Simulation summary

| formula | space group | system | theory | remark | result | measured |
|---|---|---|---|---|---|---|
| NiCu6Ge | P-6m2, #187 | - | r2SCAN | - | density 9.074 g/cm³; mean distance to the nearest neighbour 2.528 Å; lattice constant a 5.102 Å; lattice constant c 4.162 Å; mean distance from the Ni site to its 12 nearest neighbours 2.546 Å | - |
| Ag2ZnSnS4 | C2, #5 | - | PBEsol | - | volume 22.3 Å³/atom | - |
| Fe4ZnGaN2 | P-6m2, #187 | - | r2SCAN | - | density of states within about 0.2 eV of the Fermi level 0.423 states/eV per atom; spin polarisation near the Fermi level -6.46 %; shear modulus (Hill average) 77.84 GPa; Young's modulus (Hill average) 196.5 GPa; elastic constant C11 258.1 GPa; elastic constant C12 81.57 GPa | - |
| K2CuAuF6 | I4/mmm | - | LDA | - | volume 14.2 Å³/atom | - |
| LuSc2InN4 | P2/m, #10 | - | MACE-MPA-0 (machine-learned potential) | - | shear modulus (Hill average) 136.5 GPa; Young's modulus (Hill average) 328.3 GPa; Poisson's ratio (Hill average) 0.203; longitudinal speed of sound in a polycrystal 7.020 km/s; transverse speed of sound in a polycrystal 4.288 km/s; elastic Debye temperature 612.7 K | - |
| LuFeNS | P4/mmm | - | PBEsol+SOC | not the ground state | net magnetic moment 0.82 μB/atom | - |
| GaVO4 | Cmmm, #65 | on the lattice of GaTaO4 | HSE06 | - | elastic Debye temperature 602.9 K | - |
| Li2RhGa | F-43m, #216 | +2.4% biaxial strain in the (001) plane | MACE-MPA-0 (machine-learned potential) | without LO-TO splitting | highest zone-center phonon frequency 410 cm-1 | - |
| GeI4 | I-42m, #121 | at 6 GPa | r2SCAN+D3(BJ) | doubtful | hole mass (harmonic mean over directions) 0.415 m_e | - |
| BeO | P42/mnm, #136 | - | SCAN | - | volume 7.1 Å³/atom | volume 6.97 Å³/atom (diffraction) |
| RhCu7 | P-6m2, #187 | - | r2SCAN | - | lattice constant a 4.067 Å; lattice constant c 7.285 Å; density 8.716 g/cm³; mean distance to the nearest neighbour 2.363 Å; shortest distance from Cu to its first shell of neighbours 2.348 Å; longest distance from Cu to its first shell of neighbours 2.654 Å | - |
| Cu2CoSn | F-43m | - | AM05 | - | density of states within about 0.2 eV of the Fermi level 0.702 states/eV per atom; mean Fermi velocity 4.594 10⁵ m/s | - |
| LiMnBi | P4/nmm, #129 | - | PBEsol | - | lattice constant a 4.467 Å; lattice constant c 6.746 Å; density 6.682 g/cm³; mean distance to the nearest neighbour 2.786 Å | - |
| Cu3AlGa2Te6 | Cm, #8 | Cm order with 33% unlike pairs | PBEsol | - | formation energy -0.18 eV/atom | - |
| CoNiCu9Al | P3m1, #156 | - | BLYP | doubtful: it includes the strain energy of another functional's geometry | formation energy 0.06 eV/atom | - |
| TaNbCo4Mo2 | P-4m2, #115 | on the lattice of TaNbW4Mo2 | r2SCAN | - | mean distance to the nearest neighbour 2.762 Å; mean distance from the Co site to its 8 nearest neighbours 2.766 Å | - |